Calculated properties

Crystal & Symmetry & System & experiment & Method & Remark & Result \\
\hline
Fe6Cu3PdIr2 & No. 123 & - & - & PBEsol & - & density 11.61 g/cm³; mean distance to the nearest neighbour 2.543 Å; lattice constant a 2.602 Å; lattice constant c 21.48 Å; mean distance from the Ir site to its 12 nearest neighbours 2.594 Å \\
CaCdCu4O6 & No. 25 & +1% (001) biaxial strain, out-of-plane dimension fixed & - & vdW-DF3-opt1 & - & density of states within about 0.4 eV of the Fermi level 0.293 states/eV per atom \\
In3Ga2As2Sb3 & No. 8 & fixed In3Al2As2Sb3 cell & - & HSE06 & - & calculated band gap 0.2 eV \\
Nb2MoO8 & Cmm2 & at 5 GPa & - & MS-PBEl & - & volume 14 Å³/atom \\
CaMoN2 & Pmmn & - & - & r2SCAN & - & elastic Debye temperature 578.0 K \\
C7H8Se & No. 4 & pressurized to 2 GPa & - & r2SCAN+D3(BJ) & - & lattice constant b 4.673 Å; lattice constant c 11.95 Å; density 1.920 g/cm³; mean distance to the nearest neighbour 1.151 Å; shortest distance from H to its first shell of neighbours 1.078 Å; longest distance from H to its first shell of neighbours 1.477 Å \\
Y3PdLi2 & P4/mmm & - & - & PET-OMat-S (machine-learned potential) & without LO-TO splitting & highest zone-center phonon 314 cm-1 \\
Au2GeSe3 & No. 36 & (100) plane strained biaxially by -1.5% & - & r2SCAN+D3(BJ) & - & calculated smallest direct gap 1.301 eV \\
Ti2AlRuN4 & P-6m2 & - & - & r2SCAN+D3(BJ)-ATM & - & formation energy -0.9 eV/atom \\
MgNbFeAl & No. 216 & - & - & PBEsol & - & shear modulus (Hill average) 64.17 GPa; Young's modulus (Hill average) 168.4 GPa; elastic constant C11 210.0 GPa; elastic constant C12 119.2 GPa; elastic constant C44 80.90 GPa \\
K2ZnCl2Br2 & I4/mmm & - & - & SCAN & - & formation energy -1.8 eV/atom \\
NbSn2S2Se4 & No. 156 & (0001) plane strained biaxially by +2.4% & - & r2SCAN+D3(BJ) & doubtful & energy relative to the unstrained cell 11.50 meV/atom \\
BaSbAs & No. 11 & [001] axis strained by +1%, remaining dimensions unchanged & - & r2SCAN & - & energy relative to the unstrained cell 0.563 meV/atom; uniaxial stress, positive in tension 0.620 GPa \\
MgHf5 & No. 189 & - & - & r2SCAN & - & formation energy 0.1 eV/atom \\
Rb2MgGeS4 & No. 121 & - & - & PBEsol & without LO-TO splitting & highest zone-center phonon 387 cm-1 \\
Cu6In2SnSb & P-6m2 & - & - & r2SCAN-L & - & density of states within about 0.2 eV of the Fermi level 0.339 states/eV per atom \\
Y4Ir3Au & No. 123 & pressurized to 1.5 GPa & - & r2SCAN & - & volume 20 Å³/atom \\
Zr3NbMg2C2 & No. 187 & - & - & OFR2 & - & density of states within about 0.4 eV of the Fermi level 0.678 states/eV per atom \\
Ca2Cu3Zn & R-3m & - & - & SevenNet-0 (machine-learned potential) & - & lowest optical phonon at the zone centre (negative if imaginary) 73.40 cm⁻¹ \\
Ag2CdGeS3Se & No. 8 & - & - & HSE06 & - & calculated smallest direct gap 1.419 eV; shear modulus (Hill average) 17.86 GPa; Young's modulus (Hill average) 48.33 GPa; Poisson's ratio (Hill average) 0.353; longitudinal speed of sound in a polycrystal 3.980 km/s; transverse speed of sound in a polycrystal 1.895 km/s \\
CO2 & R-3c & - & CO2 (Pa-3): volume = 14.82 Å³/atom (150 K, diffraction) & PET-OMAD-S+D3(BJ) (machine-learned potential) & - & volume 15 Å³/atom \\
MgZnBiSbN4 & No. 7 & (001) plane strained biaxially by +2% & - & mTASK & - & median energy of the optical transitions 5.825 eV \\
Al4BN4As & R3m & at 1 GPa & - & r2SCAN & - & density of states within about 0.2 eV of the Fermi level 0.089 states/eV per atom \\
Cu2SiSeS2 & Cc & - & - & LDA & - & calculated smallest direct gap 1.047 eV \\